Computed values

magnesiochromite (Cr₂MgO₄) by vdW-DF3-opt2 => theoretical electronic band gap 1.71 eV [experiment: Cr2MgO4 (Fd-3m): band gap = 3.1 eV (nanostructure)]
Co3O4 (Fd-3m) by revPBE => theoretical electronic band gap 0.41 eV
β-SnAg₈Se₆ by HSE06+D3 (remark: it relaxed far from the starting structure) => theoretical electronic band gap 0.83 eV [experiment: band gap = 0.8 eV (powder, optical absorption)]
PdSe (P4₂/mbc, #135), single point on the r2SCAN geometry by G0W0 from PBE => theoretical electronic band gap 0.57 eV [experiment: PdSe (B34, P42/m): band gap = 0.2 eV (polycrystal, thermal gap, n-type)]
GdB₆ (Pm3̄m, #221), single point on the r2SCAN geometry by HISS => theoretical electronic band gap 0.00 eV
Cs2HgSn3Se8 (P212121) by r²SCAN0 => theoretical electronic band gap 3.02 eV [experiment: band gap = 1.96 eV (orthorhombic)]
Sb₂O₃ (Fd3̄m, #227) by HSE06, corrected for spin-orbit coupling => theoretical electronic band gap 4.44 eV [experiment: band gap = 4.2 eV (senarmontite)]
ThOSe (P4/nmm, #129), single point on the r2SCAN geometry by HSE06 => theoretical electronic band gap 1.63 eV [experiment: band gap = 1.65 eV (single crystal, single-crystal optical absorption)]
gamma-CuBr (F4̄3m, #216), single point on the r2SCAN geometry by DD-RSH-CAM with spin-orbit coupling => theoretical electronic band gap 3.70 eV [experiment: band gap = 3.08 eV]
W₂LuKO₈ (C2/c, #15) by PBE0 => theoretical electronic band gap 5.91 eV
CaAlSiN3 (Cc), on the r2SCAN structure by PBE0 => theoretical electronic band gap 5.47 eV [experiment: CaAlSiN3 (alloy, Cmc21): band gap = 5.0 eV]
CaMn2O4 (Pbcm) by r²SCAN+U => theoretical electronic band gap 2.26 eV
orthorhombic GeS₂ (Fdd2, #43) by HSE06 (remark: it relaxed far from the starting structure) => theoretical electronic band gap 3.54 eV [experiment: GeS2 (amorphous, glass): optical gap = 3.2 eV (approximate)]
hexagonal InTbO₃ (P6₃cm, #185), single point on the r2SCAN geometry by LAK (remark: 4f levels left out) => theoretical electronic band gap 2.78 eV
Ti₃O₇H₂ (C2/m, #12), cell and ions relaxed in r2SCAN+rVV10 by an optimally tuned hybrid => theoretical electronic band gap 5.68 eV [experiment: Ti3O7H2 (layered trititanate, C2/m): band gap = 3.65 eV (nanostructure, UV-vis diffuse reflectance)]
VAg₂I₃O₁₁ (Pbca, #61), cell and ions relaxed in r2SCAN+rVV10 by HSE06 => theoretical electronic band gap 2.09 eV